DFT results

Calculations on GeC$_{2}$O$_{6}$ [C2, No. 5] with MACE-MPA-0 (machine-learned potential) yield a bulk modulus of 118 GPa.
Experiment gives W (Im-3m) a bulk modulus of 311 GPa (293 K). Calculations on bcc W with PBEsol yield a bulk modulus of 327 GPa.
Experiment gives NiAl (Pm-3m) a bulk modulus of 166 GPa. Calculations on B2 NiAl [Pm-3m] with PET-OMAD-S (machine-learned potential) yield a bulk modulus of 156 GPa.
With PET-OMat-S (machine-learned potential), we obtain for RhNiCuAl3 [P4mm] a bulk modulus of 150 GPa.
With MACE-MPA-0 (machine-learned potential), we obtain for NbTiN2 [P4/mmm] (on the lattice of HfTiN2) a bulk modulus of 222 GPa.
With MACE-MPA-0 (machine-learned potential), we obtain for AgPtCu$_{2}$Al$_{8}$ [C222, No. 21] a bulk modulus of 114 GPa.
In experiments on Ir (Fm-3m), the bulk modulus is 370 GPa (polycrystal, 298 K). With PBEsol, we obtain for fcc Ir [Fm-3m, No. 225] a bulk modulus of 392 GPa.
With PET-OMat-S (machine-learned potential), we obtain for Hf3Mo2N5 [R-3m] a bulk modulus of 268 GPa.
With PET-OMAD-S (machine-learned potential), we obtain for HfZrW$_{2}$S$_{8}$ [C2/m, No. 12] a bulk modulus of 59 GPa.
Calculations on Cs$_{2}$BiSbTe$_{4}$ [C2/m, No. 12] with PBEsol yield a bulk modulus of 28 GPa.
Calculations on Sr$_{2}$ZrSnO$_{6}$ [Fm-3m, No. 225] (keeping the Ba$_{2}$ZrSnO$_{6}$ lattice) with PBEsol yield a bulk modulus of 135 GPa.
Experiment gives ZrN (Fm-3m) a bulk modulus of 249 GPa (cubic rocksalt). With LAK, we obtain for rock-salt ZrN [Fm-3m] a bulk modulus of 249 GPa.
With PET-OMat-S (machine-learned potential), we obtain for SnSi$_{5}$C$_{6}$ [P31m, No. 157] a bulk modulus of 192 GPa.
Calculations on FeIr$_{2}$Ni$_{4}$Ge [P4/mmm, No. 123] with MACE-MPA-0 (machine-learned potential) yield a bulk modulus of 221 GPa.
Experimentally, PbHfO3 (orthorhombic perovskite, Pbam) at ambient pressure has a bulk modulus of 142 GPa. With rVV10, we obtain for cubic PbHfO$_{3}$ [Pm-3m, No. 221] (at p = 5 GPa) a bulk modulus of 190 GPa.
With r2SCAN, we obtain for In$_{3}$AlN$_{4}$ [Pm, No. 6] a bulk modulus of 154 GPa.
With MACE-MPA-0 (machine-learned potential), we obtain for CaZrMoO$_{6}$ [P312, No. 149] a bulk modulus of 86 GPa.
With CHGNet 0.3.0 (machine-learned potential), we obtain for HfZrGeO$_{6}$ [P3m1, No. 156] a bulk modulus of 243 GPa.
Experiment gives Si3N4 (P31c) a bulk modulus of 228.5 GPa (powder, 295 K, X-ray diffraction under static compression to 48 GPa). Calculations on alpha-Si$_{3}$N$_{4}$ with PET-MAD-S 1.6 (machine-learned potential) yield a bulk modulus of 225 GPa.
Calculations on LuInGa$_{2}$O$_{6}$ [P-3m1, No. 164] with PBE yield a bulk modulus of 167 GPa.
With MACE-MPA-0+D3(BJ) (machine-learned potential), we obtain for SnSiO$_{4}$ [I4$_{1}$md, No. 109] a bulk modulus of 219 GPa.
Calculations on TiNb5 [P2/m] with PET-OMat-S (machine-learned potential) yield a bulk modulus of 156 GPa.
With PBEsol, we obtain for pyrite-type PtBi$_{2}$ a bulk modulus of 96 GPa.
With PET-OMat-S (machine-learned potential), we obtain for PdCuP [P-62m] a bulk modulus of 143 GPa.
As measured, CuGaO2 (delafossite, R-3m) has a bulk modulus of 202 GPa (powder). With SevenNet-0 (machine-learned potential), we obtain for CuGaO$_{2}$ [R3m, No. 160] a bulk modulus of 106 GPa.
Calculations on OsPb [P2$_{1}$3, No. 198] with PET-MAD-S 1.6 (machine-learned potential) yield a bulk modulus of 132 GPa.
As measured, CdTe (F-43m) has a bulk modulus of 42.9 GPa. Calculations on wurtzite CdTe [P63mc] with PET-MAD-S 1.6 (machine-learned potential) yield a bulk modulus of 38 GPa.
With SevenNet-0+D3(BJ) (machine-learned potential), we obtain for InAl$_{3}$O$_{6}$ [R3, No. 146] a bulk modulus of 201 GPa.
Calculations on GaB$_{2}$Al$_{3}$N$_{6}$ [P31m, No. 157] with PET-OMat-S (machine-learned potential) yield a bulk modulus of 225 GPa.
Calculations on Co$_{3}$PtGeSi$_{3}$ [Pm, No. 6] with MACE-MPA-0 (machine-learned potential) yield a bulk modulus of 179 GPa.
With PET-OMat-S (machine-learned potential), we obtain for Nb$_{2}$CoInS$_{2}$ [Pm, No. 6] a bulk modulus of 134 GPa.
Calculations on Ge$_{3}$SSe$_{2}$ [P-3m1, No. 164] with PBEsol yield a bulk modulus of 69 GPa.